1. fluorite-type PtSn2 [Fm-3m]: r²SCAN+rVV10 volume 22.4 Å³/atom [observed: volume = 22.25 Å³/atom (diffraction)]
2. GaAs–GaP alloy (15% GaP) doped with Be to 10^19.3 cm⁻³, grown at 1000 °C, anion share 0.9 and a hydrogen partial pressure of 10^−1 bar, with a post-growth anneal at 550 °C: r²SCAN log10 of the holes per cm³ 19.30